Calculated properties

With rev-vdW-DF2, we obtain for ordered Zr0.5Hf0.5SeTe [P2/m, No. 10] (-1.5% uniaxial strain along [100]) a cell volume per atom of 28 Å3/atom.

With rev-vdW-DF2, we obtain for 1T-HfTe2 [P-3m1] (-1.2% biaxial strain in the (0001) plane) a cell volume per atom of 29 Å3/atom.

With GGA-PBEsol, we obtain for MnAu5Al [P4/mmm] a cell volume per atom of 17 Å3/atom.

With r2SCAN meta-GGA, we obtain for Na2HgMnCl6 [R3] (spins ferromagnetic) a cell volume per atom of 24 Å3/atom.

With r2SCAN meta-GGA, we obtain for Pd5Ni4 [Immm, No. 71] (spins ferromagnetic) a cell volume per atom of 13 Å3/atom.

Experiment gives CaSc2O4 (Pnma) a volume of 11.80 Å³/atom (diffraction). Calculations on CaSc2O4 [Fd-3m, No. 227] with CAM-B3LYP yield a cell volume per atom of 13 Å3/atom.

Calculations on SiAs [Pnnm] (at 8 GPa) with HSE06 hybrid DFT yield a cell volume per atom of 18 Å3/atom.

With r2SCAN meta-GGA, we obtain for Bi2LaInO6 [R3, No. 146] a cell volume per atom of 16 Å3/atom.

Calculations on Ti4Mo3 [Cm] (+1% biaxial strain in the (010) plane) with PET-MAD-S 1.6 (machine-learned potential) yield a cell volume per atom of 17 Å3/atom.

With SevenNet-0 (machine-learned potential), we obtain for Sn3SeSTe [C2/c] a cell volume per atom of 28 Å3/atom.

Calculations on In2Ga3AlAs6 [P1] with PET-OMat-S (machine-learned potential) yield a cell volume per atom of 26 Å3/atom.

Calculations on BaIrSiO6 [P312] with GGA-PBEsol (remark: doubtful) yield a cell volume per atom of 14 Å3/atom.